Within GGA-PBEsol, the (112̄0) hexagonal MoP surface in #187 (9.6 Å thick) is found to have an average distance from each atom to its closest neighbor of 2.407 Å, a distance between the top and bottom atomic planes of the slab of 8.295 Å and a shortest interatomic contact of 2.360 Å.
Within r²SCAN, the (001) orthorhombic RuAs surface in #62 (12.7 Å thick) is found to have an average distance from each atom to its closest neighbor of 2.449 Å, a distance between the top and bottom atomic planes of the slab of 11.77 Å and a shortest interatomic contact of 2.413 Å.
Within optB88-vdW, a neutral vacant Ta site in rhombohedral ScTaC₂ in #166 (28-atom supercell, elemental reference states) (remark: doubtful: it includes the strain energy of another functional's geometry) is found to have an E_f of 9.02 eV.
The (100) surface of Pb5S2Se2Te in I4mm (8.6 Å film) was studied in GGA-PBEsol, where its surface formation energy equals 0.29 J m⁻².
Within GGA-PBEsol, the (100) orthorhombic CoNiCu surface in #44 (6.1 Å thick) is found to have a surface formation energy of 2.48 J m⁻².
the (101̄0) wurtzite GaAs surface (10.5 Å thick) was studied in GGA-PBE, where its electron affinity χ equals 4.02 eV. Experimentally, GaAs (F-43m) has an electron affinity of 4.07 eV (p-type).
cubic Al₄AsN₃ in #221 was studied in LDA, where its theoretical band gap Eg equals 0.62 eV.
The (11-20) surface of WC-type TaC in P-6m2 (10.6 Å film) was studied in GGA-PBE (remark: doubtful: it includes the strain energy of another functional's geometry), where its surface formation energy equals 2.58 J m⁻². Experimentally, TaC (phase not stated) has a mean surface energy of 1.29 J/m² (1373 K).
Within PBE+D3, the (110) surface of chalcopyrite CuInSe2 in I-42d (4.2 Å film) (remark: doubtful: it includes the strain energy of another functional's geometry) is found to have a surface formation energy of 0.50 J m⁻².
A sheet of ScGe2SbS5 in P3m1 (1 layer) was studied in MS2, where its theoretical band gap Eg equals 0.95 eV.
the (111) Mo surface (12.8 Å thick) was studied in GGA-PBE, where its surface formation energy equals 3.06 J m⁻². When Mo (Im-3m) is measured, the mean surface energy is 1.96 J/m² (solid at melting point).
Within HSE, the (112̄0) trigonal In₃As₂Sb surface in #156 (8.8 Å thick) is found to have a VBM depth below vacuum of 5.17 eV.
the (110) 3C-SiC surface in #216 (d_slab = 15.4 Å, hydrogen termination) was studied in HSE06@PBE, where its theoretical smallest direct gap equals 2.635 eV. In the lab, bulk SiC (cubic, F-43m) shows a smallest direct gap of 6.0 eV (300 K).
the (112̄0) rhombohedral PbSnSeTe surface in #160 (8.8 Å thick) was studied in GGA-PBEsol, where its VBM depth below vacuum equals 4.61 eV.
the (010) orthorhombic SnGeO₄ surface in #65 (6.6 Å thick) was studied in LDA (remark: doubtful: it includes the strain energy of another functional's geometry), where its surface formation energy equals 1.23 J m⁻².
Within PET-OMAD-S (machine-learned potential), monoclinic Tl₂ZnI₄ in #4 is found to have a volume per atom of 38.0 Å³/atom. Measurements on Tl2ZnI4 (P21) find a volume of 38.66 Å³/atom (diffraction).
Within PBE0, orthorhombic In₂TaVO₈ in #38 is found to have a theoretical band gap Eg of 5.47 eV.
Within GGA-PBE, the (110) surface of NiCu in Pm-3m (10.0 Å film) is found to have an average DOS within approximately ±0.2 eV of the Fermi level of 1.388 states/eV per atom, a degree of spin polarisation around EF of -64.25 % and a largest atomic spin magnetic moment of 0.393 Bohr magnetons.
Within GGA-PBEsol, tetragonal Zr₂Ti₃N₅ in #139 is found to have an average DOS within approximately ±0.4 eV of the Fermi level of 0.388 states/eV per atom.
Within GGA-PBEsol, a (111) slab of NiSi₂ (thickness ~9 Å, W replacing the outermost Si atoms) is found to have a work function φ of 4.72 eV.
Within PBE+D3(BJ), monoclinic Ti₂Cl₃I₂Br in #6 is found to have an average DOS within approximately ±0.4 eV of the Fermi level of 0.500 states/eV per atom, a largest atomic spin magnetic moment of 0.036 Bohr magnetons and an E_mix (ref. Ti₂Cl₃I₃ and Ti₂Cl₃Br₃, both Pm) of 3.695 meV per atom.
Within GGA-PBE, C substituting for N (site 2 of 2) in β-Si3N4 in P63/m (6.25% C) is found to have a length of lattice vector a of 7.681 Å, a cell parameter along the c axis of 2.945 Å, a doped-site bond distance d_avg, averaged over the 3 nearest neighbours of 1.812 Å and a per-atom volume change ΔV/V0 of 1.300 %.
the (0001) hcp Pb surface in #194 (14.6 Å thick) was studied in GGA-PBEsol, where its work function φ equals 3.87 eV. Experiment gives Pb (Fm-3m) a work function of 4.25 eV.
orthorhombic V₃Ga in #65 was studied in r2SCAN+rVV10, where its theoretical band gap Eg equals 0.00 eV. Experiment gives V3Ga (phase not stated) a band gap of 0 eV (a metal, no gap).
cubic Ni₂MnIn in #225 was studied in RPBE, where its magnetic moment per atom equals 1.07 μB/atom. Experimentally, it has a saturation moment per atom of 1.1 μB (powder, ground-state spontaneous magnetisation).
monoclinic Pd₄SiGe₃ in #6 was studied in PET-OMAD-S (machine-learned potential), where its formation energy from the elements equals -0.54 eV per atom.
Within optB88-vdW, monoclinic ScInN₂ in #12 (remark: doubtful: it includes the strain energy of another functional's geometry) is found to have a formation energy from the elements of -0.95 eV per atom.
A neutral Se-on-Te antisite defect (site 2 of 3) in a sheet of Sb₄SeTe₅ (20-atom host supercell) was studied in GGA-PBE (remark: doubtful), where its electron affinity χ equals 4.57 eV.
A (001) slab of Nb (thickness ~10 Å, Ta replacing the outermost Nb atoms) was studied in r²SCAN, where its average DOS within approximately ±0.2 eV of the Fermi level equals 0.810 states/eV per atom.
Within GGA-PBE, the (100) surface of In5As3Sb2 in Imm2 (9.0 Å film) is found to have an electron affinity χ of 4.01 eV.
Within GGA-PBE, orthorhombic HfZr₂CN₂ in #44 is found to have an average DOS within approximately ±0.4 eV of the Fermi level of 0.279 states/eV per atom.
Within PBE0@PBE, the (100) surface of Cd2SeTe in Pmn21 (8.9 Å film) is found to have an electron affinity χ of 3.52 eV.